DFT results

When CuNiSe₄ (No. 14) is calculated with r2SCAN meta-GGA, the computed band-gap energy is 0.00 eV. We ran r2SCAN meta-GGA on CaN₄ (No. 139) and found that its ΔH_f is -0.33 eV per atom. We ran r2SCAN meta-GGA on RbRaYWO₆ (No. 216) (temperature: 300) and found that its r2SCAN-BTE phonon thermal conductivity at 300 K, maximised over all directions is 5.02 W/m·K, its isotopically pure average lattice thermal conductivity at 300 K (r2SCAN, BTE) is 5.04 W/m·K, its fractional four-phonon contribution to the inverse lifetime of heat-carrying phonons at 300 K from Boltzmann transport theory at the r2SCAN level is 6.5 %, its thermal-conductivity-weighted median phonon mean free path at 300 K from r2SCAN BTE calculations is 24.0 nm, its κ_lat along the a axis at 300 K from the phonon Boltzmann equation in r2SCAN is 5.02 W/m·K and its b-axis lattice thermal conductivity at 300 K from the Boltzmann transport equation with r2SCAN is 5.02 W/m·K. When Hf₄N (No. 221) is calculated with r2SCAN meta-GGA, the bulk elastic modulus is 153 GPa. When CaZnO₂ (No. 156) is calculated with r2SCAN meta-GGA, the computed band-gap energy is 2.57 eV. We ran HISS on CdP₂ (No. 98) and found that its computed electronic band gap at the HISS level is 1.73 eV and its computed smallest vertical gap relative to the band gap E_g, both from HISS is 0.76 eV. Experiment gives CdP2 (P43212) a band gap of 2.02 eV (single crystal, 293 K). We ran Boltzmann equation in r2SCAN+rVV10, with In's mass set to 27 on InAlP2 (P-4m2) (temperature: 300, mass of: In, mass: 27.0) and found that its relative coherence contribution to the lattice thermal conductivity at 300 K (BTE, r2SCAN, one element's mass changed) is 0.00 %, its Γ_4ph/Γ_total of heat-carrying phonons at 300 K (r2SCAN, BTE, mass of one element changed) is 10.0 %, its mean free path Λ_50 at which the normalized cumulative κ_lat reaches 0.5 (r²SCAN BTE, one element's mass modified, T = 300 K) is 261.2 nm, its r2SCAN phonon thermal conductivity in the a direction at 300 K from Boltzmann transport theory with one element's mass artificially altered is 68.42 W/m·K, its r2SCAN lattice thermal conductivity κ_lat in the b direction at 300 K from the Boltzmann transport equation with one element's mass altered is 68.42 W/m·K and its phonon thermal conductivity in the c direction at 300 K from the BTE with r2SCAN force constants and one element assigned a different mass is 60.70 W/m·K. When MgAl₄ (No. 164) is calculated with r2SCAN+rVV10, the cell volume per atom is 17.0 Å³/atom. When Sr₂Mg(BO₃)₂ (No. 166) is calculated with r2SCAN+rVV10, the total magnetic moment per atom is 0.00 μB/atom. When LiInSn₃O₈ (No. 186) (temperature: 300) is calculated with Boltzmann equation in PET-MAD, on a structure that the potential relaxed and DFT didn't, the Tr(κ_L)/3 at 300 K (BTE, ML interatomic potential) is 12.08 W/m·K, the maximum directional lattice thermal conductivity κ_lat at T = 300 K (BTE with MLIP force constants) is 13.63 W/m·K, the κ_L along the lowest-κ direction at 300 K (MLIP, BTE) is 9.00 W/m·K, the max/min LTC anisotropy at 300 K (MLIP-BTE) is 1.51, the isotopically pure mean κ_L at 300 K (MLIP, BTE) is 12.40 W/m·K and the mean frequency-normalised phonon linewidth at 300 K from MLIP-based Boltzmann transport is 1.15 %. We ran r2SCAN, of the electrons alone, at long wavelengths on Al₇O₃(PO₄)₅ (No. 1) and found that its birefringence magnitude is 0.012 and its index of refraction (n) is 1.505. When RbNbS2 (P-6m2) is calculated with r2SCAN+rVV10, the cell volume per atom is 20.8 Å³/atom. When PtAuGa4 (P4/mmm) is calculated with r2SCAN meta-GGA, the mass density is 10.23 g cm⁻³, the energy above the lowest-energy combination of other phases is -5 meV atom⁻¹, the atomisation energy per atom is 3.83 eV per atom and the electronic DOS g(E_F) is 0.35 per eV per atom. We ran Boltzmann equation in r2SCAN+rVV10 on Cu₂CdP₈ (No. 1) and found that its relative coherence contribution to the lattice thermal conductivity at 300 K (BTE, r2SCAN) is 7.27 %, its r2SCAN Boltzmann-transport lattice thermal conductivity anisotropy (highest/lowest direction) at 300 K is 1.44, its minimum over directions of the lattice thermal conductivity κ_l at 300 K from r2SCAN Boltzmann transport is 1.81 W/m·K, its mean phonon Γ/ω at 300 K (r2SCAN BTE) is 2.67 % and its lattice thermal conductivity (κ_xx + κ_yy + κ_zz)/3 at 300 K (r2SCAN, BTE) is 2.25 W/m·K. We ran r2SCAN meta-GGA on Cs₂AgSbTe₄ (No. 70) and found that its cell volume per atom is 42.4 Å³/atom. When Pt₂TiO₆ (No. 150) is calculated with r2SCAN+U, the bulk elastic modulus is 244 GPa.